Calculated properties

## Heusler AuAgZn2
PET-OMAD-S (machine-learned potential) results
remark: without LO-TO splitting
top optical phonon: 156 cm-1

## ZnIn2 in Fm-3m
PET-OMat-S (machine-learned potential) results
remark: without LO-TO splitting
top optical phonon: 115 cm-1

## La-Cu compound LaCu2 in P6/mmm, under an applied pressure of 7.5 GPa
GGA-PBEsol results
remark: without LO-TO splitting
top optical phonon: 214 cm-1

## ordered Al0.5Sc0.25In0.25N in P4mm
GGA-PBEsol results
remark: without LO-TO splitting
top optical phonon: 759 cm-1

## PtCuAl2 in P-6m2
vdW-DF-C09 results
remark: without LO-TO splitting
top optical phonon: 341 cm-1

## cubic Na3SbSe4, under biaxial strain of +1.5% in the (001) plane
GGA-PBEsol results
remark: without LO-TO splitting
top optical phonon: 247 cm-1

## m-HfO2
GGA-PBEsol results
remark: without LO-TO splitting
top optical phonon: 768 cm-1
experiment: highest zone-centre phonon = 773 cm⁻¹ (Raman scattering)

## chalcopyrite NaPN2 in I-42d
GGA-PBEsol results
remark: without LO-TO splitting
top optical phonon: 1087 cm-1

## O3-NaCoO2 in R-3m, at 10 GPa
GGA-PBEsol results
remark: without LO-TO splitting
top optical phonon: 611 cm-1
experiment: NaCoO2 (R-3m) at ambient pressure: highest zone-centre phonon = 586 cm⁻¹ (powder, Raman scattering)

## Rh-Ni-Al compound RhNiAl2 in P4/mmm
r²SCAN results
remark: without LO-TO splitting
top optical phonon: 407 cm-1

## Ru2Si (ruthenium silicide) in P-62m
GGA-PBEsol results
remark: without LO-TO splitting
top optical phonon: 472 cm-1

## wurtzite ZnS in P63mc, +1.5% biaxial strain in the (0001) plane
Stillinger-Weber (force field) results
remark: without LO-TO splitting
top optical phonon: 468 cm-1
experiment: unstrained ZnS (F-43m): highest zone-centre phonon = 277.5 cm⁻¹ (16 K, Raman scattering)

## niccolite (NiAs)
PET-OMAD-S (machine-learned potential) results
remark: without LO-TO splitting
top optical phonon: 295 cm-1

## Ag-In compound Ag2In3 in P-3m1
MACE-MPA-0 (machine-learned potential) results
remark: without LO-TO splitting
top optical phonon: 129 cm-1

## GaN (gallium nitride)
GGA-PBEsol results
remark: without LO-TO splitting
top optical phonon: 677 cm-1
experiment: highest zone-centre phonon = 692 cm⁻¹ (300 K, inelastic x-ray scattering)

## AuAgLi2 in Fm-3m
GGA-PBEsol results
remark: without LO-TO splitting
top optical phonon: 403 cm-1

## Ti-Ta-Ru compound TiTaRu2 in P-6m2
GGA-PBEsol results
remark: without LO-TO splitting
top optical phonon: 254 cm-1

## MgO (magnesium oxide), under an applied pressure of 4.5 GPa
GGA-PBEsol results
remark: without LO-TO splitting
top optical phonon: 411 cm-1
experiment: MgO (rocksalt, Fm-3m) at ambient pressure: highest zone-centre phonon = 401 cm⁻¹ (powder, IR absorption)

## blue gold (AuIn2), +3% (111) biaxial strain, out-of-plane dimension fixed
GGA-PBEsol results
remark: without LO-TO splitting
top optical phonon: 110 cm-1

## Ag-Ni compound AgNi in P-3m1
PET-OMat-S (machine-learned potential) results
remark: without LO-TO splitting
top optical phonon: 253 cm-1

## Li-Ga compound LiGa in Fd-3m
MACE-MPA-0 (machine-learned potential) results
remark: without LO-TO splitting
top optical phonon: 338 cm-1

## MoTaC2 in P-3m1
GGA-PBEsol results
remark: without LO-TO splitting
top optical phonon: 668 cm-1

## ScInGaN3 in P3m1
PET-MAD-S 1.6+D3(BJ) (machine-learned potential) results
remark: without LO-TO splitting
top optical phonon: 660 cm-1

## ordered In0.25Al0.75As in R3m
GGA-PBEsol results
remark: without LO-TO splitting
top optical phonon: 371 cm-1